DFT results

r2SCAN gives Pt4Ta3C (space group P4/nmm, tetragonal) a formation enthalpy of -0.72 eV/atom. r2SCAN predicts that ZnTa (space group R-3m, rhombohedral) has a formation enthalpy of -0.15 eV/atom. r²SCAN+U predicts that WMg2O5 (space group P-1, triclinic) (spin polarisation off) has a formation enthalpy of -2.71 eV/atom. r2SCAN predicts that τ-Al3Co20B6 has a formation enthalpy of -0.20 eV/atom. r2SCAN gives Ca3SiSe5 (space group C2, monoclinic) a formation enthalpy of -1.63 eV/atom. r2SCAN gives IrLaSi (space group P213, cubic) a formation enthalpy of -1.10 eV/atom. r2SCAN gives tetragonal zircon BiVO4 (space group I41/amd) a formation enthalpy of -2.12 eV/atom. r²SCAN+rVV10 predicts that FeOCl-type ZrNBr has a formation enthalpy of -1.90 eV/atom. r2SCAN gives full-Heusler SnNi2Sc a formation enthalpy of -0.54 eV/atom. r2SCAN predicts that Zr3Co5Ni16 (space group P-43m) has a formation enthalpy of -0.14 eV/atom. r2SCAN predicts that CsClO4 (space group P4/nbm, tetragonal) has a formation enthalpy of -0.72 eV/atom. In experiments on CsClO4 (Pnma), the formation enthalpy is -443.1 kJ/mol (298.15 K, evaluated thermochemical table). r²SCAN+U gives TaMnBaO5 (space group C2/m, monoclinic) a formation enthalpy of -2.96 eV/atom. r2SCAN gives Sr2B (space group C2/m, monoclinic) a formation enthalpy of -0.12 eV/atom. r²SCAN+rVV10 gives ZrAsTe (space group Immm, orthorhombic) a formation enthalpy of -1.04 eV/atom. r²SCAN+rVV10 gives Mg4BAsSe4 (space group P3m1, trigonal) a formation enthalpy of -1.11 eV/atom. r²SCAN+rVV10 predicts that Bi4Se5 (space group P21/m, monoclinic) has a formation enthalpy of -0.39 eV/atom. r2SCAN gives half-Heusler InLiGe a formation enthalpy of -0.33 eV/atom. r²SCAN+D4 predicts that Ta2O3I4 (space group C2/m, monoclinic) has a formation enthalpy of -1.74 eV/atom. r2SCAN predicts that Ti3ScO6 (space group Ia-3, cubic) has a formation enthalpy of -3.27 eV/atom. r²SCAN+rVV10 gives YBiIrSe5 (space group Pmn21) a formation enthalpy of -0.87 eV/atom. r2SCAN predicts that Cr4Ti5 (space group P-3m1, trigonal) has a formation enthalpy of 0.08 eV/atom. r²SCAN+rVV10 gives WZrTe4 (space group P-6m2, hexagonal) a formation enthalpy of -0.45 eV/atom. r²SCAN+rVV10 gives Sn3Sc2N4 (space group P3m1, trigonal) a formation enthalpy of -0.96 eV/atom. r2SCAN predicts that MgC2 (space group P6/mmm, hexagonal) has a formation enthalpy of 0.55 eV/atom. Measurements on MgC2 (P42/mnm) find a formation enthalpy of 21 kcal/mol, or 0.304 eV/atom (298 K). r2SCAN predicts that Cr2TeSe (space group P-6m2, hexagonal) has a formation enthalpy of -0.50 eV/atom. r2SCAN predicts that RuRh3O8 (space group Immm, orthorhombic) has a formation enthalpy of -1.04 eV/atom. r2SCAN predicts that Ti3Mg2 (space group I4/mmm, tetragonal) has a formation enthalpy of 0.08 eV/atom. r²SCAN+U+rVV10 gives Ir2CuO6 (space group P42/mnm, tetragonal) a formation enthalpy of -0.89 eV/atom. r²SCAN+rVV10 gives CuCoAuSe3 (space group P2/m) a formation enthalpy of -0.08 eV/atom. r2SCAN gives Ti7B10C2 (space group Immm, orthorhombic) a formation enthalpy of -0.98 eV/atom. r²SCAN+rVV10 predicts that GaSiAsO5 (space group C2/c, monoclinic) has a formation enthalpy of -2.17 eV/atom. r2SCAN predicts that ZnAu (space group P213, cubic) has a formation enthalpy of -0.23 eV/atom. In the lab, ZnAu (Pm-3m) shows a formation enthalpy of -46.1 kJ/mol (298 K).